Simulation summary

Al9MnTaZn (No. 187) by SevenNet-0 (machine-learned potential) (remark: without LO-TO splitting) => highest-frequency Γ mode without LO–TO splitting 358 cm^-1
HfZrO4 (hafnium zirconate) (No. 88) by r²SCAN => E_form -3.7 eV per atom
Ba2Co2F2OS2 (No. 139) by PBEsol => DOS within ~0.2 eV of EF 0.453 states/eV per atom, DOS spin polarization near EF -52.52 %, maximum local spin moment 2.224 Bohr magnetons
SeSn4Te3 (No. 160) by PBE (remark: doubtful: it includes the strain energy of another functional's geometry) => E_form -0.3 eV per atom
CrO3 (Ama2) by r2SCANh => calculated band gap Eg 3.0 eV; vs experimental value: band gap = 2.0 eV
fluorite-type cobalt disilicide by GFN1-xTB (tight binding) => atomic volume 14 Å^3/atom; vs experimental value: volume = 12.87 Å³/atom (diffraction)
cuprite (red copper oxide), -1.5% uniaxial deformation along [001] by LDA+U => calculated direct band gap 0.773 eV; vs experimental value: unstrained Cu2O (Pn-3m): band gap = 2.0 eV (bulk)
LiMgN (lithium magnesium nitride) (No. 62), -3% (100) biaxial strain by PBEsol => lowest optical phonon frequency at Γ (imaginary shown as negative) 172.4 cm^-1, direction-averaged optical dielectric constant 5.006